PBE+U predicts that GdMn8Fe4 (space group I4/mmm) has a length of lattice vector a of 8.380 angstrom and a lattice constant c of 4.692 angstrom. rev-vdW-DF2 gives HfSnS2Se2 (space group P3m1) (-1% biaxial strain in the (0001) plane) a length of lattice vector a of 3.677 angstrom, a lattice constant c of 12.20 angstrom, a volumetric mass density of 6.036 g/cc, a mean nearest-neighbour distance of 2.626 angstrom, a min. Se–1NN distance of 2.659 angstrom and a largest Se–ligand distance in the first coordination shell of 2.663 angstrom. DFT (PBEsol) gives TaVO5 (space group P2_1/m) (+2.4% biaxial strain in the (001) plane) a length of lattice vector a of 4.006 angstrom, a cell length b of 3.813 angstrom, a lattice constant c of 12.14 angstrom, a volumetric mass density of 5.584 g/cc, a mean nearest-neighbour distance of 1.793 angstrom and a min. V–1NN distance of 1.585 angstrom. DFT (PBEsol) gives Ga5As2Sb3 (space group R3m) a length of lattice vector a of 4.203 angstrom, a lattice constant c of 51.37 angstrom, a volumetric mass density of 5.474 g/cc, a mean nearest-neighbour distance of 2.538 angstrom, a min. Sb–1NN distance of 2.603 angstrom and a largest Sb–ligand distance in the first coordination shell of 2.655 angstrom. DFT (PBEsol) predicts that CdHgZn2Se4 (space group P3m1) (P3m1 order with 20% unlike pairs) has a length of lattice vector a of 4.135 angstrom, a lattice constant c of 13.73 angstrom, a volumetric mass density of 6.202 g/cc and a mean nearest-neighbour distance of 2.515 angstrom. DFT (PBE) predicts that beta′-NbRu has a length of lattice vector a of 3.054 angstrom, a lattice constant c of 3.414 angstrom, a volumetric mass density of 10.12 g/cc, a mean nearest-neighbour distance of 2.752 angstrom, a min. Ru–1NN distance of 2.752 angstrom and a largest Ru–ligand distance in the first coordination shell of 3.414 angstrom. Experimentally, it has a = 3.053, c = 3.408 Å (diffraction). PBE+U gives Cs3FeO3 (space group P2_1/c) a length of lattice vector a of 7.460 angstrom, a cell length b of 12.33 angstrom, a lattice constant c of 7.955 angstrom and a ∠(a, c) of the conventional cell of 106.1 °. DFT (PBEsol) predicts that Mn4N (space group Pm-3m) (-1.2% biaxial strain in the (111) plane) has a length of lattice vector a of 3.667 angstrom, a volumetric mass density of 7.875 g/cc, a mean nearest-neighbour distance of 1.982 angstrom, a min. Mn–1NN distance of 1.833 angstrom, a largest Mn–ligand distance in the first coordination shell of 2.611 angstrom and an out-of-plane strain normal to (111) of 0.900 %. In experiments on unstrained Mn4N (Pm-3m), the density is 6.76 g/cm³ (X-ray). In experiments on unstrained Mn4N (ε, face-centered cubic, Pm-3m), a = 3.86 Å. DFT (PBEsol) predicts that Pt2ZnSn (space group F-43m) (at 4 GPa) has a length of lattice vector a of 6.340 angstrom, a volumetric mass density of 14.97 g/cc, a mean nearest-neighbour distance of 2.745 angstrom, a min. Sn–1NN distance of 2.745 angstrom, a largest Sn–ligand distance in the first coordination shell of 2.745 angstrom and a ΔV/V_0 of -2.295 %. DFT (PBE) predicts that W5Ge3Si7 (space group Fmm2) (+2% uniaxial strain along [100]) has a length of lattice vector a of 4.710 angstrom, a cell length b of 23.05 angstrom, a lattice constant c of 7.964 angstrom, a volumetric mass density of 10.25 g/cc, a mean nearest-neighbour distance of 2.612 angstrom and a min. Ge–1NN distance of 2.605 angstrom. DFT (r2SCAN) predicts that Cd3HgS4 (space group P3m1) has a length of lattice vector a of 4.177 angstrom, a lattice constant c of 13.58 angstrom, a volumetric mass density of 5.390 g/cc and a mean nearest-neighbour distance of 2.551 angstrom. DFT (PBE) gives HfTa3Si4 (space group Pmm2) (at 2.5 GPa) (remark: doubtful) a length of lattice vector a of 3.295 angstrom, a cell length b of 8.063 angstrom, a lattice constant c of 4.908 angstrom, a mean nearest-neighbour distance of 2.669 angstrom, a min. Hf–1NN distance of 2.722 angstrom and a largest Hf–ligand distance in the first coordination shell of 2.968 angstrom.